PBE gives N_{i}[0] in bcc W (32-atom host supercell) a DOS near EF (about ±0.4 eV) of 0.533 states/eV per atom.

LDA gives Bi substituting for Ti (next to 4 C and 2 N) in Ti4C3N (space group Pm-3m) (1 in 16) a DOS near EF (about ±0.4 eV) of 0.277 states/eV per atom.

r2SCAN+SOC gives N6 Sn1 Ti5 (space group C2/m) a DOS near EF (about ±0.4 eV) of 0.456 states/eV per atom.

r2SCAN+D3(BJ)-ATM predicts that Hf1 Si8 Ti2 Zr1 (space group Cm) has a DOS near EF (about ±0.4 eV) of 0.253 states/eV per atom.

PBE gives Li1 Zr1 (space group P4/nmm) a DOS near EF (about ±0.4 eV) of 0.790 states/eV per atom.

In the lab, FeO (Fm-3m) shows an ordered moment of 4.03 μB (for Fe, for the composition Fe₀.₉₉O, at 8 K, by neutron diffraction, on a powder). LDA gives wüstite (FeO) a DOS near EF (about ±0.4 eV) of 0.876 states/eV per atom, a spin polarization near the Fermi level of -73.07 % and a maximum atom-resolved spin moment of 3.539 μ_B.

PBEsol predicts that Fe_{Pd}[0] in Fe1 Pd1 (space group R-3m) (32-atom host supercell) has a DOS near EF (about ±0.4 eV) of 0.942 states/eV per atom, a spin polarization near the Fermi level of -61.18 %, a net spin magnetic moment per cell of 52.36 μ_B and a maximum atom-resolved spin moment of 2.864 μ_B.

LDA predicts that Si_{Sn}[0] (next to 3 Ge and 1 Si) in Ge1 Si3 Sn2 (space group P3m1) (24-atom host supercell) has a DOS near EF (about ±0.4 eV) of 0.064 states/eV per atom.

LAK gives Ga_{Al} in B2 CoAl (space group Pm-3m) (1/16 substitution) (remark: doubtful) a DOS near EF (about ±0.4 eV) of 0.334 states/eV per atom.

LDA gives Ir1 Si4 Ti3 (space group Pm) a DOS near EF (about ±0.4 eV) of 0.551 states/eV per atom.

PBEsol gives O_{N} (next to 3 Hf and 3 Zr) in Hf1 N3 Ta1 Zr1 (space group P3m1) (16.7% O-doped) a DOS near EF (about ±0.4 eV) of 0.345 states/eV per atom.

r²SCAN predicts that W_{Ti} in B1 Ti1 (space group Pnma) (1/16 substitution) has a DOS near EF (about ±0.4 eV) of 0.450 states/eV per atom.